{"compound": "antifluorite Ca2Ge", "system": "biaxially strained by -1.5% in the (001) plane", "method": "MN15-L", "calculated energy gap [eV]": 0.53}
{"compound": "trigonal NaHgBiF6", "space_group": "P3", "method": "hybrid DFT (HSE06)", "calculated energy gap [eV]": 4.76}
{"compound": "cubic antiperovskite Sr3GeO", "method": "MS-PBEl", "remark": "doubtful: the gap is so narrow that the bands may be crossed or inverted", "calculated energy gap [eV]": 0.08}
{"compound": "PtTe2", "space_group": "P-3m1", "system": "+0.5% uniaxial strain along [11-20]", "expt.": "PtTe2 (1T monolayer, P-3m1): band gap 0.51 eV (monolayer, film, scanning tunneling spectroscopy)", "method": "r2SCAN+SOC", "calculated energy gap [eV]": 0.00}
{"compound": "NbS2", "space_group": "R-3m", "expt.": "NbS2 (2H, P63/mmc): band gap 0 eV (a metal, no gap)", "method": "r2SCAN+D3(BJ)", "calculated energy gap [eV]": 0.00}
{"compound": "tetragonal ZnSb2", "space_group": "I4122", "method": "hybrid DFT (HSE06)", "remark": "doubtful", "calculated energy gap [eV]": 0.24}
{"compound": "orthorhombic Hf2ZrTiN4", "space_group": "Pmm2", "method": "HISS", "calculated energy gap [eV]": 0.00}
{"compound": "tetragonal ScRhPd2", "space_group": "P4/mmm", "method": "r2SCAN+rVV10", "calculated energy gap [eV]": 0.00}
{"compound": "CaCu3Ge", "space_group": "P4mm", "method": "DFT (PBEsol)", "calculated energy gap [eV]": 0.00}
{"compound": "monoclinic Rb2Cs2ThO4", "space_group": "C2/m", "method": "AM05", "calculated energy gap [eV]": 1.79}
{"compound": "monoclinic MgB2SeS3", "space_group": "Cm", "system": "biaxially strained by +2.25% in the (100) plane", "method": "mBJ", "calculated energy gap [eV]": 2.92}
{"compound": "rhombohedral V2O3", "expt.": "V2O3 (phase not stated): band gap 0.66 eV (70 K)", "method": "DFT-LDA", "calculated energy gap [eV]": 0.00}
{"compound": "rhombohedral Y3InO6", "space_group": "R3", "expt.": "Y1.5In0.5O3 (alloy, Ia-3): band gap 4.7 eV (film, UV-vis transmission)", "method": "DFT-LDA", "calculated energy gap [eV]": 3.58}
{"compound": "Mo4CoSi", "space_group": "I422", "method": "hybrid DFT (HSE06)", "calculated energy gap [eV]": 0.00}
{"compound": "Li2HgSiS3Se", "space_group": "Cm", "method": "N12", "calculated energy gap [eV]": 1.64}
{"compound": "orthorhombic CuInSSe", "space_group": "I212121", "expt.": "CuInSSe (I-42d): band gap 1.25 eV (powder, diffuse reflectance)", "method": "hybrid DFT (HSE06)", "calculated energy gap [eV]": 1.08}
{"compound": "TiTaVRh", "space_group": "F-43m", "method": "MVS", "calculated energy gap [eV]": 0.00}
{"compound": "IrIn2", "space_group": "I4/mcm", "method": "vdW-DF3-opt2", "calculated energy gap [eV]": 0.00}
{"compound": "TiSe", "space_group": "Pnma", "method": "PBEsol+DMFT", "calculated energy gap [eV]": 0.00}
{"compound": "tetragonal ordered ScAl0.5Ga0.5", "space_group": "P4/mmm", "system": "keeping the Sc2ZnGa lattice", "method": "hybrid DFT (HSE06)", "calculated energy gap [eV]": 0.00}
{"compound": "Sn4S7Te", "space_group": "Pm", "method": "HSE06+D3(BJ)", "calculated energy gap [eV]": 0.39}
{"compound": "tetragonal Ta10VMo", "space_group": "I4/mmm", "method": "hybrid DFT (HSE06)", "calculated energy gap [eV]": 0.00}
{"compound": "HgZnSe2", "space_group": "I-42d", "system": "on the lattice of CdZnSe2", "method": "M06", "calculated energy gap [eV]": 1.65}
{"compound": "monoclinic MgHg3S2Te2", "space_group": "Pm", "system": "+1.6% equibiaxial strain in (001), other strain components zero", "method": "hybrid DFT (HSE06)", "calculated energy gap [eV]": 0.42}